DFT results

[MS-B86bl] FrLiHgS2 [I-4m2]: formation energy from the elements = -0.8 eV atom⁻¹
[HSE06] scheelite-type zirconium(IV) silicate, +1.6% biaxial strain parallel to (001): volume per atom = 10 Å³ per atom [measured: unstrained ZrSiO4 (I41/a): volume 9.81 Å³/atom (diffraction)]